DFT results

Calculations on the Hf-Fe-Cu compound Hf5Fe4Cu [P4/mmm] with PET-OMat-S (machine-learned potential) (remark: without LO-TO splitting) yield a maximum zone-center phonon frequency (no LO-TO splitting) of 235 1/cm.

Calculations on zirconium titanium telluride (ZrTi2Te6) [P-31m] with rev-vdW-DF2 yield a bulk modulus K of 34 GPa.

Calculations on a neutral Cu vacancy in MgAuCu2 [P4/mmm] (32-atom cell) with HISS yield a density of electronic states g(E) within roughly 0.4 eV on either side of the Fermi level of 0.235 states/eV per atom.

Calculations on lithium on the zinc site (Li(Zn)) in CsCl-type YZn (1 of 16 replaced) with r2SCAN yield a density of electronic states g(E) within roughly 0.4 eV on either side of the Fermi level of 0.801 states/eV per atom.

With r2SCAN, we obtain for strontium zinc rhenium oxide (Sr2ZnReO6) [I4/m] a V/N of 12.5 Å3/atom. In experiments on Sr2ZnReO6 (I4/m), the volume is 12.46 Å³/atom (diffraction).

With optPBE-vdW, we obtain for V2Ni3PtSi6 [Fmm2] a net magnetic moment μ of 0.05 μ_B/atom.

Calculations on c-BN with PBEsol+D3 yield a V/N of 5.8 Å3/atom. Measurements on it find a volume of 5.91 Å³/atom (diffraction).

With vdW-DF, we obtain for Sc3RuGa2Al2Zn [Amm2] a V/N of 18.5 Å3/atom.

With WC, we obtain for cesium magnesium arsenide (Cs4MgAs2) [R-3m] a V/N of 45.3 Å3/atom.

With PET-OMat-S (machine-learned potential), we obtain for scandium carbide (Sc2C) [R-3m] a heat of formation of -0.49 eV/atom.

Calculations on iodine on the tellurium site (I(Te)) in HfTiSe3Te [P3m1] (1 of 4 replaced) with LDA yield a density of electronic states g(E) within roughly 0.4 eV on either side of the Fermi level of 0.464 states/eV per atom.

With PBEsol+DMFT, we obtain for Y2RuNi3P4 [P-4m2] a maximum dynamically screened moment of a d shell in the paramagnetic state of 0.148 μ_B and a maximum equal-time d-shell moment of 1.468 μ_B.

With r2SCAN, we obtain for the (1 0 0) facet of silver cadmium aluminum oxide (AgCd2AlO4) [I-42m] (t_film = 10.1 Å) an electron affinity of 6.07 eV.

Calculations on Nb4AlC2P [P-6m2] with PBEsol yield a wavenumber of the lowest-lying optical phonon at the Brillouin zone centre (negative if imaginary) of 105.9 1/cm.

With r2SCAN, we obtain for neutral interstitial osmium (Os(i)) in lanthanum osmium iodide (La6OsI10) [P-1] (supercell of 34 atoms) a computed HOMO-LUMO gap of 0.160 eV.

Calculations on the V-Fe-Ga compound VFe4Ga3 [I4/mmm] with PBEsol yield a density of electronic states g(E) within roughly 0.4 eV on either side of the Fermi level of 0.923 states/eV per atom, a spin polarization near the Fermi level of -30.34 % and a highest spin moment of any atom of 0.309 μ_B.